DFT results

According to DFT-r2SCAN, a neutral H interstitial in SiGe (space group Cm) (32-atom cell, Ge-rich) has an energy of formation of 1.7 eV.
At the MACE-MPA-0 (machine-learned potential) level, a nanosheet of Nb<sub>2</sub>W<sub>2</sub>Te<sub>3</sub>Se<sub>5</sub> shows an E<sub>form</sub> of -0.6 eV/atom.
According to PBE+D3(BJ), Sn<sub>2</sub>Re<sub>2</sub>AsS<sub>7</sub> (space group Cm, #8) (distant dopant pair) (remark: doubtful) has a pair interaction energy (negative = attractive) of 0.236 eV.
According to PBEsol0, a neutral W-on-Te antisite (site 4 of 4) in W3MoSe4Te4 (space group Pm) (24-atom cell) has a theoretical maximum gap around the Fermi energy of 0.910 eV and a theoretical energy gap between occupied and unoccupied states of 0.910 eV.
According to optB88-vdW, a nanosheet of In<sub>3</sub>GaTeSe<sub>3</sub> (space group Cm, #8) (1L) (remark: doubtful: it includes the strain energy of another functional's geometry) has an E<sub>form</sub> of -0.4 eV/atom.
According to optB88-vdW, a sheet of TaSe2 (space group P63/mmc) (4 layers) has an E<sub>vac</sub> − E<sub>F</sub> of 5.6 eV. In the lab, TaSe2 (P63/mmc) shows a work function of 5.5 eV (film, 4 layers, in-situ ultraviolet photoemission).
At the DFT-r2SCAN level, Al<sub>2</sub>PAs (11-20) (space group R3m, #160) (9.9 Å slab) shows an electron affinity χ of 4.6 eV.
According to DFT-PBEsol, HfSiSe (100) (space group P4/nmm, #129) (3.6 Å slab) has an E<sub>vac</sub> − E<sub>F</sub> of 4.5 eV.
At the PBE+D3(BJ) level, InGaS2 (space group R3m) shows a mean atomic volume of 24 Å³ per atom.
According to DFT (LDA), a nanosheet of C (space group Fmmm, #69) (3-layer) has a theoretical energy gap of 0.0 eV. Experiment gives C (graphene) a band gap of 0.5 eV (monolayer, film, epitaxial layer periodically bonded to SiC substrate, grown at 1360 C; not free-standing graphene, angle-resolved photoemission).
According to DFT-PBE, InPbTe<sub>2</sub> (11-20) (space group R-3m, #166) (4.5 Å slab) has a DOS near E<sub>F</sub> (about ±0.2 eV) of 0.469 states/eV per atom.
At the DFT-PBEsol level, the (100) surface of LiBiSeTe (space group Pmn21) (8.9 Å film) shows a surface formation energy of 0.3 J/m^2.
According to DFT-r2SCAN, a neutral O vacancy in wulfenite (PbMoO4) (space group I41/a) (24-atom cell) (remark: doubtful) has a largest atomic spin magnetic moment of 0.707 μB.
At the PET-OMat-S (machine-learned potential) level, GaAl<sub>2</sub>P<sub>3</sub> (11-20) (space group P3m1, #156) (7.7 Å slab) shows a surface formation energy of 0.8 J/m^2.
At the DFT-r2SCAN level, Ga<sub>2</sub>Al<sub>3</sub>P<sub>5</sub> (010) (space group Cm, #8) (3.9 Å slab) shows a theoretical energy gap of 2.5 eV.
At the DFT-PBEsol level, aluminum incorporated on the silicon sublattice in WSiC<sub>2</sub> (space group R3m, #160) (1 out of 7) shows a unit-cell parameter a of 3.121 Å, a c-axis lattice parameter of 16.59 Å, an average distance from the dopant site to its 4 nearest neighbors of 2.023 Å and a relative change in mean atomic volume of 1.124 %.